Simulation summary

compound & symmetry & case & functional & remark & result & measured \\
\hline
Ca2SrSnF8 & P4mm & - & PBE+D3(BJ) & - & theoretical minimum direct band gap 3.863 eV & - \\
Y2CrMnO6 & P-6m2 & - & DFT (r2SCAN) & - & magnetic moment 0.70 μB/atom & - \\
niobium(V) oxide & #59 & - & DFT (r2SCAN) & - & largest O–ligand distance in the first coordination shell 2.206 Å & - \\
BaPbSn2O6 & #107 & - & PBE+U & - & theoretical band gap 0.85 eV & - \\
ordered Sc0.75Ga0.25N & #123 & shear strain of +2.4% between the [100] and [001] directions & DFT (r2SCAN) & - & total energy per atom referenced to zero strain 3.373 meV atom⁻¹; shear component of the stress tensor 4.108 GPa & - \\
ScV2N2Cl & #187 & - & DFT (PBE) & - & cell volume per atom 12.5 Å³/atom & - \\
TaSbSe5 & #6 & at 1 GPa & PET-MAD-S 1.6+D3(BJ) (machine-learned potential) & - & cell volume per atom 29.4 Å³/atom & - \\
SnS2 & I-42d & - & DFT-LDA & - & cell volume per atom 25.0 Å³/atom & - \\
strontium aluminum tantalate & #123 & uniaxial strain ∥ [100]: -1% & DFT (PBEsol) & - & cell volume per atom 11.9 Å³/atom & - \\
ordered ScGa0.5Al0.5O3 & #187 & - & GW (G₀W₀@PBE) & - & theoretical band gap 5.38 eV & - \\
Sc5Ga2N7 & C2/m & - & MACE-MPA-0 (machine-learned potential) & - & cell volume per atom 11.0 Å³/atom & - \\
NiZnSe2 & #166 & - & DFT (PBEsol) & - & N(E) within ~0.2 eV of E_F 0.585 states/eV per atom; mean Fermi speed 5.311 10⁵ m/s & - \\
VWGe2Si2 & #123 & ε_biax = +2% in the (001) plane & optB86b-vdW & - & N(E) within ~0.2 eV of E_F 0.374 states/eV per atom; total energy per atom referenced to zero strain 12.82 meV atom⁻¹; mean biaxial stress (tension positive) 7.106 GPa & - \\
scandium aluminate & #160 & - & DFT (PBE) & - & ΔE_f -2.93 eV/atom & - \\
Sn3CdO4 & #99 & - & rVV10 & - & mass per unit volume 5.941 g/cm³; average distance from each atom to its closest neighbor 2.250 Å; a 3.967 Å; average distance from the Cd site to its 4 nearest neighbors 2.217 Å & - \\
zinc metasilicate & #44 & uniaxial strain ∥ [100]: -1.2% & rigid-ion Morse (force field) & - & cell volume per atom 9.0 Å³/atom & unstrained ZnSiO3 (C2/c): volume = 11.05 Å³/atom (diffraction) \\
rubidium cadmium bromide & #221 & - & DFT (r2SCAN) & - & ΔE_f -1.53 eV/atom & RbCdBr3 (Pnma): formation enthalpy = -727 kJ/mol (by solution calorimetry) \\
calcium iodide & #58 & uniaxial [010] strain of +1.6%, laterally clamped & HSE06@PBE & - & theoretical band gap 4.63 eV & unstrained CaI2 (P-3m1): band gap = 6.0 eV \\
indium phosphide & - & shear strain of +1.2% between the [110] and [001] directions & PET-MAD-S 1.6 (machine-learned potential) & - & total energy per atom referenced to zero strain 0.493 meV atom⁻¹; shear component of the stress tensor 0.505 GPa & - \\
Cu2PbTiO4 & I-4m2 & at 20 GPa & PET-OMat-S (machine-learned potential) & - & cell volume per atom 11.6 Å³/atom & - \\
GePbCSn & P3m1 & - & DFT (r2SCAN) & doubtful: it includes the strain energy of another functional's geometry & ΔE_f 0.78 eV/atom & - \\
In3BP2As2 & #8 & - & PET-MAD-S 1.6 (machine-learned potential) & - & softest optical mode frequency at q = 0 (negative if unstable) 47.54 cm⁻¹ & - \\
Ca2VN3 & #15 & ε_biax = +1.5% in the (001) plane & PET-OMAD-S (machine-learned potential) & - & cell volume per atom 14.0 Å³/atom & unstrained Ca2VN3 (C2/c): volume = 14.09 Å³/atom (293 K, diffraction) \\
ordered In0.5Al0.5YN2 & #156 & ordered P3m1 structure with 30% unlike-atom pairs & DFT (PBEsol) & - & mass per unit volume 5.074 g/cm³; average distance from each atom to its closest neighbor 2.087 Å; a 3.574 Å; cell length c 22.22 Å & - \\